DFT results

| Crystal | Space group | Case | Theory | Calculated bandgap energy [eV] | experimental value |
|---|---|---|---|---|---|
| (100) CaZrP surface | P4/nmm | 6.2 Å film | HSE06 hybrid DFT | 0.00 | - |
| (110) Sc4TiIn5 surface | P4/mmm | 4.4 Å film | PBEsol+DMFT | 0.00 | - |
| (10-10) WCo4Al surface | P-3m1 | 12.0 Å film | HSE06 hybrid DFT | 0.00 | - |
| GeSbTe3 | R3m | atomically thin sheet, 1 layer | HSE06 hybrid DFT | 0.00 | - |
| Y3Ni2Zn | P4/mmm | - | HSE06 hybrid DFT | 0.00 | - |
| (010) ZrMnP surface | Pnma | 3.6 Å film | r2SCAN meta-GGA | 0.00 | - |
| FePt2 | - | film with its surfaces parallel to the (10-10) planes, about 13 Å thick, with Ru for the outermost Fe | HSE06 hybrid DFT | 0.00 | - |
| (001) Ag3Al surface | C2/c | 11.7 Å film | r²SCAN+D3(BJ) | 0.00 | - |
| (001) potassium trichloride surface | P-1 | 7.6 Å film | HSEsol | 4.08 | - |
| NbPd3Zn2 | P4/mmm | (110) surface, 4.0 Å film | HSE06 hybrid DFT | 0.00 | - |
| BaNb2O6 | Pbam | (100) surface, 12.1 Å film | r²SCAN+D3(BJ)-ATM | 2.71 | bulk BaNb2O6 (C2221): band gap = 3.77 eV (powder, diffuse reflectance) |
| (11-20) SrZn2In surface | R3m | 6.6 Å film | vdW-DF3-opt1 | 0.00 | - |
| (11-20) Zr4C2TeSe surface | P-6m2 | 6.9 Å film | DFT (PBEsol) | 0.00 | - |
| (0001) MgPd3Au3 surface | P63/m | 9.3 Å film | vdW-DF3-opt2 | 0.00 | - |
| (100) SrAg3Ga surface | I4mm | 4.7 Å film | HSE06 hybrid DFT | 0.00 | - |
| (11-20) BaSrBiAt surface | R3m | 5.0 Å film | sX-LDA | 1.12 | - |